Benchmark for C20H6F8N6O6 (P-1)

Volume: measured: 11.23 Å³/atom (173 K, diffraction) | calculated: r2SCAN+rVV10 10.56 Å³/atom